DFT results

Calculations on the (10-10) surface of Sc3AsS2 in P-3m1 (9.6 Å film) with r2SCAN+SOC yield a density of states within about 0.2 eV of the Fermi level of 0.499 states/eV per atom.

Calculations on the (100) surface of Fe4Pt2Pd3 intermetallic in C2/m (8.0 Å film) with PBEsol+SOC yield a work function of 4.6 eV.

Calculations on the mercury zinc cadmium sulfide HgZnCd2S4 in Amm2 with DFT (PBEsol) yield a volume of 23 Å³ per atom.

Calculations on a two-dimensional structure of zirconium tin selenide ZrSnSe4 in P2_1/m (1 layer) with rVV10 yield an electron affinity of 5.4 eV.

Calculations on S_{As} (site 1 of 3) in strontium platinum arsenide SrPt4As6 in C2/c (1 in 24) with hybrid DFT (HSE06) (remark: doubtful: it includes the strain energy of another functional's geometry) yield a substitution energy of 0.8 eV.

With r2SCAN+D3(BJ), we obtain for Cu_{Mg} (site 2 of 2) in magnesium zinc oxide Mg3Zn5O8 in Fmm2 (1 in 6) a lattice constant a of 6.919 Å, a lattice constant b of 8.571 Å, a lattice constant c of 11.93 Å, a mean distance from the doped site to its 5 nearest neighbours of 2.034 Å and a change in volume per atom of -0.051 %.

Calculations on Fe_{Te} (site 3 of 3) in alpha-As2Te3 (1 in 18) with hybrid DFT (HSE06) (remark: doubtful: it includes the strain energy of another functional's geometry) yield a substitution energy of 1.9 eV.

With OFR2, we obtain for LaFe4Cu3O12 in Im-3 a density of states within about 0.4 eV of the Fermi level of 0.484 states/eV per atom, a spin polarisation near the Fermi level of -32.63 % and a largest spin moment on one atom of 2.788 μB. In experiments on it, the ordered moment is 4.03 μB (for Fe, 50 K, neutron powder diffraction).

With DFT (r2SCAN), we obtain for Zn substituting for Ga (site 2 of 2) in Ga4Al3Sb7 in R3 (1 in 8) a substitution energy of 0.6 eV.

Calculations on the (10-10) surface of strontium calcium germanide SrCaGe in P-62m (20.8 Å film) with HSE03+SOC (remark: doubtful: it includes the strain energy of another functional's geometry) yield a surface energy of 0.7 J/m².

Calculations on Ru_{Pt} in Pt2Al3 intermetallic in P-3m1 (1 in 18) with vdW-DF2 yield a density of states within about 0.4 eV of the Fermi level of 0.216 states/eV per atom.

With r2SCAN+D3(BJ), we obtain for the (100) surface of BaIn2Ga2 in I4/mmm (9.5 Å film) (remark: doubtful: it includes the strain energy of another functional's geometry) a surface energy of 0.8 J/m².